Computed values

[GGA-PBEsol] SnTe5, two-dimensional structure: a-axis length = 3.876 Å, b = 12.65 Å, average nearest-neighbor distance = 2.926 Å, thickness between the outermost atoms = 7.290 Å
[GGA-PBE] Nb3MoCo12 [P4/mmm], (001)-plane biaxial strain: -1%: a-axis length = 7.166 Å, unit-cell parameter c = 3.648 Å, volumetric mass density = 9.591 g/cm^3, average nearest-neighbor distance = 2.514 Å, min. Mo–1NN distance = 2.501 Å, maximum distance from Mo to its first-shell neighbors = 2.531 Å
[GGA-PBE] LiNiSi4 [I4/mcm]: a-axis length = 5.661 Å, unit-cell parameter c = 9.945 Å
[GGA-PBE] Sc2Ni3C6 [Cmmm]: a-axis length = 7.049 Å, b = 7.798 Å, unit-cell parameter c = 3.498 Å
[LDA] ordered InP0.75As0.25 [Amm2]: a-axis length = 4.153 Å, b = 8.308 Å, unit-cell parameter c = 11.75 Å, volumetric mass density = 5.138 g/cm^3, average nearest-neighbor distance = 2.532 Å
[r²SCAN] Hf2WVO8 [Cmmm], (100)-plane biaxial strain: +2%: a-axis length = 6.661 Å, b = 6.898 Å, unit-cell parameter c = 6.406 Å, volumetric mass density = 8.120 g/cm^3, average nearest-neighbor distance = 1.983 Å, min. Hf–1NN distance = 2.033 Å
[GGA-PBEsol] Pb2ZrTiO6 [Amm2], +3% biaxial strain in the (001) plane: a-axis length = 8.172 Å, b = 5.944 Å, unit-cell parameter c = 5.791 Å, volumetric mass density = 7.668 g/cm^3, average nearest-neighbor distance = 2.024 Å, min. Pb–1NN distance = 2.353 Å
[r²SCAN] NaInTe2 [I4/mcm], at 2 GPa: a-axis length = 8.138 Å, unit-cell parameter c = 7.126 Å, volumetric mass density = 5.532 g/cm^3, average nearest-neighbor distance = 2.970 Å, min. Na–1NN distance = 3.457 Å, maximum distance from Na to its first-shell neighbors = 3.563 Å; vs experimental value: NaInTe2 (I4/mcm) at ambient pressure: a = 8.33 Å
[GGA-PBEsol] AuZnP3 [C2/m], uniaxial strain ε = +1.5% along [100]: a-axis length = 6.054 Å, b = 14.72 Å, unit-cell parameter c = 4.612 Å, volumetric mass density = 6.536 g/cm^3, average nearest-neighbor distance = 2.287 Å, min. Au–1NN distance = 2.329 Å
[r²SCAN] Pb3Sn2ZnS6 [P4mm], at 0.5 GPa: a-axis length = 4.125 Å, unit-cell parameter c = 17.41 Å, volumetric mass density = 6.261 g/cm^3, average nearest-neighbor distance = 2.638 Å
[r²SCAN] Pb3ZrTi2O9 [Cmmm], at 3 GPa: a-axis length = 5.647 Å, b = 16.92 Å, unit-cell parameter c = 4.016 Å, volumetric mass density = 8.244 g/cm^3, average nearest-neighbor distance = 2.089 Å, min. Pb–1NN distance = 2.533 Å
[r²SCAN] Ge2Si3 [C2/m], +2% biaxial strain in the (001) plane: a-axis length = 13.21 Å, b = 3.989 Å, unit-cell parameter c = 9.562 Å, volumetric mass density = 3.516 g/cm^3, average nearest-neighbor distance = 2.390 Å, min. Si–1NN distance = 2.364 Å
[r²SCAN] TiTaNbC3 [I4mm], uniaxial strain ε = -1% along [110]: a-axis length = 3.124 Å, unit-cell parameter c = 13.30 Å, volumetric mass density = 9.152 g/cm^3, average nearest-neighbor distance = 2.178 Å, min. C–1NN distance = 2.162 Å, maximum distance from C to its first-shell neighbors = 2.303 Å
[PBE+D3(BJ)] CuSbCl4 [C2/m]: a-axis length = 11.88 Å, b = 3.758 Å, unit-cell parameter c = 6.626 Å, volumetric mass density = 3.697 g/cm^3, average nearest-neighbor distance = 2.586 Å, lattice angle β of the conventional cell = 96.51 deg
[r2SCAN+D3(BJ)] ordered BiSI0.5Cl0.5 [Pmn21]: a-axis length = 4.089 Å, b = 8.469 Å, unit-cell parameter c = 9.819 Å, volumetric mass density = 6.294 g/cm^3, average nearest-neighbor distance = 2.747 Å
[PBE+D3(BJ)] Sn3SSe5 [R3], (0001)-plane biaxial strain: -0.75%: a-axis length = 6.552 Å, unit-cell parameter c = 18.08 Å, volumetric mass density = 5.802 g/cm^3, average nearest-neighbor distance = 2.664 Å, min. Sn–1NN distance = 2.603 Å, maximum distance from Sn to its first-shell neighbors = 2.726 Å
[GGA-PBEsol] B4N2AsP [P1]: a-axis length = 3.278 Å, b = 5.083 Å, unit-cell parameter c = 5.507 Å, volumetric mass density = 3.632 g/cm^3, average nearest-neighbor distance = 1.620 Å, min. P–1NN distance = 1.890 Å
[GGA-PBEsol] lonsdaleite (C) [P63/mmc], at 8 GPa: a-axis length = 2.487 Å, unit-cell parameter c = 4.140 Å, volumetric mass density = 3.599 g/cm^3, average nearest-neighbor distance = 1.527 Å, min. C–1NN distance = 1.527 Å, maximum distance from C to its first-shell neighbors = 1.550 Å; vs experimental value: C (P63/mmc) at ambient pressure: a = 2.49, c = 4.144 Å (diffraction); C (phase not stated) at ambient pressure: density = 2250 kg/m³ (293 K, not diamond)
[rev-vdW-DF2] GaB5N3P3 [P-6m2], at 1 GPa: a-axis length = 3.028 Å, unit-cell parameter c = 19.35 Å, volumetric mass density = 2.795 g/cm^3, average nearest-neighbor distance = 1.750 Å, min. Ga–1NN distance = 1.748 Å, maximum distance from Ga to its first-shell neighbors = 1.748 Å
[GGA-PBE] Ta3W2C5 [I4/mmm]: a-axis length = 3.137 Å, unit-cell parameter c = 22.24 Å, volumetric mass density = 14.73 g/cm^3, average nearest-neighbor distance = 2.208 Å, min. W–1NN distance = 2.218 Å, maximum distance from W to its first-shell neighbors = 2.235 Å
[GGA-PBE] InGaS3 [R-3], uniaxial strain ε = +1.5% along [0001]: a-axis length = 6.401 Å, unit-cell parameter c = 17.70 Å, volumetric mass density = 4.454 g/cm^3, average nearest-neighbor distance = 2.475 Å, min. S–1NN distance = 2.450 Å, maximum distance from S to its first-shell neighbors = 2.771 Å
[GGA-PBE] TiCoAs [Pnma]: a-axis length = 6.228 Å, b = 3.708 Å, unit-cell parameter c = 7.061 Å
[r²SCAN] LiZr2S4 [C2/m], (100)-plane biaxial strain: -1.2%: a-axis length = 14.07 Å, b = 3.579 Å, unit-cell parameter c = 6.213 Å, volumetric mass density = 3.744 g/cm^3, average nearest-neighbor distance = 2.563 Å, min. S–1NN distance = 2.550 Å
[GGA-PBEsol] WN [P63/mmc], +3% biaxial strain in the (0001) plane: a-axis length = 2.920 Å, unit-cell parameter c = 11.31 Å, volumetric mass density = 15.73 g/cm^3, average nearest-neighbor distance = 2.183 Å, min. W–1NN distance = 2.166 Å, maximum distance from W to its first-shell neighbors = 2.235 Å; vs experimental value: unstrained WN (hexagonal, P-6m2): density = 15940 kg/m³